Calculations on WPtNi4Si6 [P4mm] with r2SCAN yield a formation energy of -0.4 eV/atom.

With PBEsol, we obtain for InAl4BAs6 [P3m1] a volume of 22 Å³/atom.

With r2SCAN, we obtain for SrCuAsF [P4/nmm] a volume of 18 Å³/atom.

Calculations on Nb2Ti3N5 [P-6m2] with PET-OMat-S (machine-learned potential) yield a lowest optical phonon at the zone centre (negative if imaginary) of 96.40 cm⁻¹.

Calculations on Na3Ba3P2Bi [P-62m] (pressure: 3 GPa) with vdW-DF3-opt2 yield a volume of 28 Å³/atom.

Calculations on Ca2NiO3Br [P4/nmm] with LDA yield a net magnetic moment of 0.1 μB/atom.

Calculations on BaSbAsO6 [P-31m] with HSE06 yield a theoretical smallest direct gap of 4.670 eV.

With r2SCAN, we obtain for RbCaVI2Cl4 [C2] (FM) a largest spin moment on one atom of 1.886 μB.

With PBEsol+SOC, we obtain for α-NiMoO4 [C2/m] a largest spin moment on one atom of 1.527 μB and a largest orbital moment on one atom, in size of 0.155 μB. Experiment gives it an ordered moment of 1.45 μB (for Ni, 1.5 K, neutron powder diffraction).

Calculations on Fe7Ga [I4/mmm] with r2SCAN yield an elastic constant C13 of 136.3 GPa, an elastic constant C33 of 220.8 GPa, an elastic constant C44 of 99.75 GPa, a largest spin moment on one atom of 2.710 μB, a Poisson's ratio (Hill average) of 0.345 and a longitudinal speed of sound in a polycrystal of 5.530 km/s.

Calculations on Cs2CaMn2Te4 [C2/m] with optB88-vdW yield a net magnetic moment of 0.0 μB/atom.

Calculations on Lu2Bi4O9 [C2/m] with PBEsol yield a volume of 15 Å³/atom.